Computed values

Crystal	Space group	Case	Method	Remark	Result	experimental value
ordered Cd0.75Zn0.25Te	Pmn21, orthorhombic	-	r²SCAN+rVV10	-	volume per atom 32.9 A^3/atom	-
Mg15BeO16	P42/nmc, tetragonal	-	r²SCAN0	-	magnetic moment per atom 0.00 Bohr magnetons per atom	-
CuScHf2N4	P63/mmc, hexagonal	-	r2SCAN meta-GGA	-	magnetic moment per atom 0.00 Bohr magnetons per atom	-
Ba2Sc2(B2O5)(BO3)2	P-1, triclinic	-	r2SCAN meta-GGA	-	density 4.11 g/cm^3; formation energy with respect to competing phases 7 meV atom⁻¹; cohesive energy per atom 6.74 eV atom⁻¹	-
MgP4	P21/c	-	r²SCAN+rVV10	-	density 2.52 g/cm^3; cohesive energy per atom 3.60 eV atom⁻¹	density = 2.56 g/cm³ (CdP4 type, powder, directly measured density)
Zr24O7N20	P-31m, trigonal	-	r2SCAN meta-GGA	-	heat of formation -2.22 eV atom⁻¹	-
chalcopyrite silver aluminum diselenide	-	-	r2SCAN meta-GGA	-	volume per atom 24.6 A^3/atom	volume = 23.83 Å³/atom (diffraction)
FeCo5Al4	P4/mmm	(110) surface	r2SCAN meta-GGA	on (110), O next to Al and Co, H to Co	E_ads(dissociated H2O, adjacent fragments, r2SCAN) -1.44 eV	-